According to r2SCAN, Ba₄CoMoO₈ [Cmmm, #65] has a net spin moment of 0.00 μ_B/atom. At the PET-OMAD-S+D3(BJ) (machine-learned potential) level, InSbSe₂Te [R3m, #160] shows a lowest zone-center optical phonon frequency (negative if imaginary) of 53.60 cm⁻¹. According to HSE06, PbCaZrTiO₆ [F4̄3m, #216] has a calculated Eg of 4.01 eV. At the r2SCAN level, Cs₂AgCrCl₆ [P3̄m1, #164] (remark: doubtful) shows a hole effective mass mh* harmonically averaged over directions of 4.176 m₀. According to PET-OMat-S (machine-learned potential), MoNb₇N₈ [P2/m, #10] has a volume of 11.0 Å^3/atom. According to rev-vdW-DF2, ZrTaSe₂Te₂ [P6̄m2, #187] has a ρ of 7.410 g cm⁻³, a mean nearest-neighbor separation of 2.765 angstrom, a unit cell dimension a of 3.593 angstrom, a c-axis lattice parameter of 13.74 angstrom and a Zr-site bond length averaged over the 6 nearest neighbours of 2.889 angstrom. At the r2SCAN level, cubic SrHfO3 [Pm-3m] shows a calculated Eg^dir of 4.663 eV. In the lab, SrHfO3 (Pnma) shows a band gap of 6.1 eV (film, spectroscopic ellipsometry). At the LAK level, PtPdSi₂ [Pmn2₁, #31] ((001) plane strained biaxially by -3%) shows an electronic density of states near the Fermi level (within about 0.2 eV) of 0.239 states/eV per atom.